Simulation summary

compound; symmetry; system; measured; method; remark; result
MgS; P3m1, trigonal; +2% (0001) biaxial strain; unstrained MgS (Fm-3m): highest zone-centre phonon 240 cm⁻¹ (infrared spectroscopy); r2SCAN; without LO-TO splitting; highest phonon wavenumber at q = 0 (without LO–TO splitting) 414 cm⁻¹
Sn₂Zr₃Ba₃C₂; P-4m2, tetragonal; -; -; PET-MAD-S 1.6 (machine-learned potential); -; lowest optical phonon frequency at Γ (imaginary shown as negative) -351.3 cm⁻¹
FeAu2Ni; P4/mmm; -; -; SevenNet-l3i5 (machine-learned potential); doubtful: it relaxed to a cell whose proportions differ from the given one's by over 8%; enthalpy of formation 0.23 eV per atom
ZnNi2O4; Fd-3m; -; -; PBEsol; -; "density of electronic states g(E) within roughly 0.4 eV on either side of the Fermi level 0.536 states/eV per atom; spin polarization around the Fermi energy 81.38 %; maximum local spin moment 0.748 μ_B; energy relative to the I41/a phase -0.010 meV/atom"
Co₃Fe₃Si₂; R3m, rhombohedral; -3% (0001) biaxial strain; unstrained Fe1.5Co1.5Si (alloy, Fm-3m): saturation moment per atom 1.405 μB (1.8 K, SQUID magnetometry); PBEsol; -; net spin moment 1.29 μB per atom
AlBN2; P3m1; at 4.5 GPa; -; PBE+D3(BJ); -; volume per atom 10.0 Å3/atom
GaS; R-3m, rhombohedral; -; GaS (P63/mmc): bulk modulus 37 GPa; PBE+D3(BJ); -; bulk modulus 35 GPa
CdPb₃SeTe₃; Amm2, orthorhombic; shear strain of +2.4% between the [010] and [100] directions; -; GLLB-SC; -; calculated minimum direct band gap 1.007 eV
SnAlCu; I4mm, tetragonal; lattice fixed to that of CuInSn; -; r2SCAN+D3(BJ); -; "density of electronic states g(E) within roughly 0.2 eV on either side of the Fermi level 0.396 states/eV per atom; average band velocity magnitude at EF 11.05 10⁵ m/s"
SnHfSe₄; C2/m, monoclinic; +3.6% (100) biaxial strain; -; PBE+D3(BJ); doubtful: the gap is so narrow that the bands may be crossed or inverted; calculated energy band gap 0.08 eV
Mo₂VLa; P2/m, monoclinic; -; -; PBEsol; -; average distance from the La site to its 14 nearest neighbors 3.350 Å
CrNbF6; I4/mmm; +4.5% biaxial strain in the (001) plane; -; r2SCAN; -; strain along the (001) plane normal -1.854 %
Ni₈PtMn₃; P4/mmm, tetragonal; +2.4% (001) biaxial strain; -; PBE; -; volume per atom 12.1 Å3/atom
cubic CaSiO₃ perovskite; Pm-3m, cubic; -; CaSiO3 (phase not stated): formation enthalpy -1634.9 kJ/mol, or -3.3889 eV/atom (single crystal, 298 K); PBEsol; -; enthalpy of formation -2.91 eV per atom
rocksalt GdN; -; -; density 9.1 g/cm³ (NaCl type), a = 4.98 Å (rocksalt); PBEsol; -; "mass per unit volume 9.525 g/cm^3; average nearest-neighbor distance 2.462 Å; lattice parameter a 4.925 Å; average distance from the Gd site to its 6 nearest neighbors 2.462 Å"
HgAgSbS₃; Cc, monoclinic; lattice fixed to that of AgHgAsS₃; -; LDA; -; hole effective mass (harmonic mean over directions) 0.373 mₑ
AlGaIn₄N₆; Cm, monoclinic; -; -; optB88-vdW; -; electron effective mass 0.08 mₑ
baddeleyite (ZrO₂); -; -; band gap 5.5 eV; SCAN; -; calculated energy band gap 4.12 eV
GaAl₂P₂As; P3m1, trigonal; +2% strain along [11-20], no Poisson relaxation; -; HSE06@PBE; -; calculated minimum direct band gap 2.126 eV
MgCdS2; R-3m; +1.5% biaxial strain in the (0001) plane, other dimensions held; -; PBE; -; "lowest optical phonon frequency at Γ (imaginary shown as negative) 97.07 cm⁻¹; ⟨ε∞⟩ 6.943; orientationally averaged refractive index in the long-wavelength limit 2.635"
SnZn₂SiO₆; P2₁/c, monoclinic; -; -; HSE06@PBE; -; calculated energy band gap 4.09 eV
ScInN2; R-3m; at 6 GPa; -; r2SCAN; -; calculated energy band gap 2.28 eV
hexagonal VSi₂; -; -; shear modulus 147.9 GPa (single crystal, Hill average of measured single-crystal elastic constants), Young's modulus 331 GPa, C11 357.8 GPa (experimental value quoted from Chu et al. 1996), C12 50.6 GPa (experimental value quoted from Chu et al. 1996), C13 68.1 GPa (experimental value quoted from Chu et al. 1996); LDA; -; "density of electronic states g(E) within roughly 0.2 eV on either side of the Fermi level 0.571 states/eV per atom; Voigt–Reuss–Hill shear modulus 164.5 GPa; E_Hill 384.4 GPa; elastic stiffness coefficient c11 407.6 GPa; elastic stiffness coefficient c12 63.27 GPa; elastic stiffness coefficient c13 81.63 GPa"
HgSiNBi; P3m1, trigonal; -; -; MACE-MPA-0 (machine-learned potential); -; "elastic stiffness coefficient c44 11.02 GPa; VRH Poisson's ratio 0.385; polycrystalline P-wave velocity 2.893 km s⁻¹; polycrystalline shear wave velocity 1.249 km s⁻¹; elastic Debye temperature θD 146.9 K"